Simulation summary

crystal, space group, system, functional, remark, result, lab value
tetragonal gadolinia, "P-4m2, no. 115", -, DFT-PBEsol, -, largest atomic spin magnetic moment 6.754 μ_B, -
BaLaFe4O7, P63mc, -, DFT-r2SCAN, -, largest atomic spin magnetic moment 3.750 μ_B, -
Mg3Co2Ga7, C2/c, -, DFT-PBE, -, largest atomic spin magnetic moment 0.000 μ_B, -
rhombohedral V3Mn3O8 (vanadium manganese oxide), "R-3m, no. 166", -, DFT-r2SCAN, -, largest atomic spin magnetic moment 4.460 μ_B, -
hexagonal manganese(II) selenide, "P6_3/mmc, no. 194", "ε_[0001] = +1%, uniaxial", DFT-PBE, -, largest atomic spin magnetic moment 3.945 μ_B; E_strained − E_unstrained 0.435 meV per atom; σ_uniaxial (tensile > 0) 0.913 GPa, -
rokühnite (Cl2FeH4O2), -, -, rSCAN, doubtful: it relaxed to a cell whose proportions differ from the given one's by over 8%, largest atomic spin magnetic moment 3.641 μ_B, -
cubic Cs2LiMoF6 (cesium lithium molybdenum fluoride), "Fm-3m, no. 225", -, DFT-PBE, -, largest atomic spin magnetic moment 1.683 μ_B, -
spinel cobalt chromite, -, -, revTPSS, -, largest atomic spin magnetic moment 2.747 μ_B, -
rhombohedral NiSnI6 (nickel tin iodide), "R3, no. 146", -, DFT (LDA), -, largest atomic spin magnetic moment 1.163 μ_B; G_VRH 12.23 GPa; Hill-averaged Young's modulus 31.12 GPa; stiffness matrix element C11 46.06 GPa; stiffness matrix element C12 15.20 GPa; stiffness matrix element C13 12.97 GPa, -
cubic Cs2NaFeF6, Fm-3m, -, DFT-PBE, -, largest atomic spin magnetic moment 4.147 μ_B, -
NiNbO3, P1, -, PBE+U, -, largest atomic spin magnetic moment 1.740 μ_B, -
Gd3Au6Al2, Im-3m, -, PBE+U, -, largest atomic spin magnetic moment 7.000 μ_B, -
Mn2PtPd, Pmmm, +2.4% uniaxial strain along [100], DFT-PBEsol, -, largest atomic spin magnetic moment 3.591 μ_B; E_strained − E_unstrained 4.384 meV per atom; σ_uniaxial (tensile > 0) 4.103 GPa, "unstrained Mn2PtPd (alloy, P4/mmm): ordered moment 4.09 μB (for Mn, 296 K, neutron powder diffraction)"
monoclinic CrPtO2 (chromium platinum oxide), "C2/m, no. 12", under biaxial strain of -1% in the (010) plane, DFT-PBEsol, doubtful: the result may have an error that comes from the set-up or the analysis, largest atomic spin magnetic moment 2.145 μ_B, -
tetragonal AuVF6 (gold vanadium fluoride), "P4_2/mcm, no. 132", -, PBE+U, -, largest atomic spin magnetic moment 0.000 μ_B, -
hexagonal ordered Ta0.5Nb0.5Co2, "P-6m2, no. 187", antiferromagnetic order between adjacent (11-20) planes, DFT-PBEsol, doubtful, largest atomic spin magnetic moment 0.228 μ_B, -
rhombohedral Gd4Ti3O12 (gadolinium titanium oxide), "R-3, no. 148", -, PBE+U, -, largest atomic spin magnetic moment 6.840 μ_B, -
NiClI, -, sheet, DFT-PBEsol, -, largest atomic spin magnetic moment 1.317 μ_B, -
trigonal Pb2NiZn7O10 (lead nickel zinc oxide), "P3m1, no. 156", -, PBE+U, -, largest atomic spin magnetic moment 1.690 μ_B, -
tetragonal Rb2Mn3O7 (rubidium manganese oxide), "P-42_1m, no. 113", -, DFT-r2SCAN, -, largest atomic spin magnetic moment 4.330 μ_B, -
orthorhombic MnSeTe3Zn3, "Amm2, no. 38", under 4 GPa, DFT (LDA), -, largest atomic spin magnetic moment 4.066 μ_B, -
monoclinic Li2MnO3 (lithium manganese oxide), "C2/m, no. 12", -, DFT-r2SCAN, not the ground state, largest atomic spin magnetic moment 2.677 μ_B, "Li2MnO3 (monoclinic layered honeycomb, C2/m): ordered moment 2.29 μB (single crystal, for Mn, 10 K, single-crystal neutron diffraction)"
ReO3-type iron trifluoride, "Pm-3m, no. 221", under biaxial strain of +1.6% in the (001) plane, HSEsol, -, largest atomic spin magnetic moment 4.424 μ_B, "unstrained FeF3 (Fd-3m): ordered moment 3.32 μB (for Fe, by neutron scattering)"
hexagonal CuIn2SnO6 (copper indium tin oxide), "P-6m2, no. 187", under 20 GPa, r²SCAN+rVV10, -, largest atomic spin magnetic moment 0.727 μ_B, -